1. HfNb2CN2 (P3m1), +1.5% biaxial strain in the (0001) plane: DFT-LDA average volume per atom 11 Å3/atom
2. ZnTe (P6222): CHGNet 0.3.0+D3(BJ) (machine-learned potential) modulus of rigidity (Hill average) 7.29 GPa, Young's modulus E in the Hill approximation 21.02 GPa, isotropic Poisson ratio (VRH) 0.442, polycrystalline longitudinal elastic wave velocity vl 3.333 km/s, isotropic aggregate VS 1.077 km/s, elastic Debye temperature θD 124.0 K; vs experiment: ZnTe (F-43m): shear modulus = 23.5 GPa, Young's modulus = 61.1 GPa, Poisson's ratio = 0.3 (isotropic average of measured elastic constants), longitudinal speed of sound = 3.8 km/s (298 K), Debye temperature = 220 K
3. Cd2SSe (Cm): GGA-PBE calculated E_gap 0.7 eV
4. Ga4As3P (Cm), -3% biaxial strain in the (001) plane: DFT-LDA average volume per atom 21 Å3/atom
5. LiTaRu2 (Fm-3m), on the lattice of LiWRu2: r²SCAN elastic stiffness constant C44 70.15 GPa, isotropic Poisson ratio (VRH) 0.353, polycrystalline longitudinal elastic wave velocity vl 5.297 km/s, isotropic aggregate VS 2.525 km/s, elastic Debye temperature θD 354.2 K
6. YAl3O6 (C2/m), +0.75% biaxial strain in the (001) plane: GGA-PBE lattice constant a 10.86 Å, b-axis lattice constant 3.310 Å, lattice constant c 6.914 Å, mass per unit volume 3.744 g/cm^3, ⟨dNN⟩ 1.851 Å, shortest bond length from Y to its first coordination sphere 2.236 Å
7. BaSrRu2O6 (Imm2), +2% biaxial strain in the (001) plane, other dimensions held: HSE net spin moment 0.4 μB per atom
8. indium arsenide, +2.25% biaxial strain in the (110) plane: r²SCAN ΔE vs. the undeformed cell 9.595 meV atom⁻¹, mean in-plane normal stress in the tension-positive convention 2.379 GPa
9. Al2SeS (P-6m2): PET-OMat-S+D3(BJ) (machine-learned potential) heat of formation -0.8 eV atom⁻¹
10. In2Ga3AuBi6 (P3m1): PBE+D3(BJ) (remark: doubtful: it includes the strain energy of another functional's geometry) heat of formation 0.2 eV atom⁻¹
11. WMoO6 (P4mm), -1% biaxial strain in the (001) plane: HSE06@PBE calculated minimum direct band gap 1.821 eV
12. In2PAs (P-4m2), +2.25% biaxial strain in the (001) plane: PBE+D3 average volume per atom 28 Å3/atom
13. MgZnIn4O8 (F-43m), at 9 GPa: LAK calculated minimum direct band gap 2.632 eV
14. W4Mo3N7 (P-6m2), P-6m2 order with 14% unlike pairs: revTPSS (remark: doubtful: it includes the strain energy of another functional's geometry) total energy with respect to the P-6m2 configuration with 21% unlike-atom pairs 4.559 meV atom⁻¹
15. In4GaAlAs6 (P3m1): PET-OMAD-S (machine-learned potential) elastic stiffness constant C44 23.55 GPa, isotropic Poisson ratio (VRH) 0.291, Vickers hardness (empirical model) 4.117 GPa, polycrystalline longitudinal elastic wave velocity vl 4.191 km/s, isotropic aggregate VS 2.275 km/s, elastic Debye temperature θD 253.8 K
16. B1-MoN (Fm-3m): SevenNet-l3i5 (machine-learned potential) heat of formation 0.0 eV atom⁻¹; vs experiment: MoN (phase not stated): formation enthalpy = -70 kJ/mol
17. antiperovskite Ca3SnO (Pm-3m): MS2 (remark: doubtful: the gap is so narrow that the bands may be crossed or inverted) calculated E_gap 0.1 eV
18. LiBiO2 (I41/amd): GGA-PBEsol mass per unit volume 7.758 g/cm^3, ⟨dNN⟩ 2.350 Å, lattice constant a 4.701 Å, lattice constant c 9.605 Å, ⟨d⟩ from the Bi site to its 6 NNs 2.372 Å
19. Si3C2Sn (P3m1), -1.2% biaxial strain in the (0001) plane: GGA-PBE strain component in the direction normal to (0001) 0.550 %
20. CdZnF4 (Cmmm): GGA-PBEsol (remark: without LO-TO splitting) highest optical phonon frequency at Γ 484 cm^-1
21. chalcopyrite copper indium diselenide (I-42d), +2% uniaxial strain along [001]: PET-OMAD-S (machine-learned potential) average volume per atom 24 Å3/atom; vs experiment: unstrained CuInSe2 (I-42d): volume = 24.29 Å³/atom (diffraction)
22. InGaSTe (Pm), +1.6% biaxial strain in the (001) plane: r²SCAN calculated minimum direct band gap 1.307 eV
23. AlHf2VO8 (I-4), +3.6% biaxial strain in the (001) plane: GGA-PBEsol calculated E_gap 1.6 eV
24. NaYAsBr (R3m), at 2 GPa: PET-OMAD-S (machine-learned potential) (remark: without LO-TO splitting) highest optical phonon frequency at Γ 214 cm^-1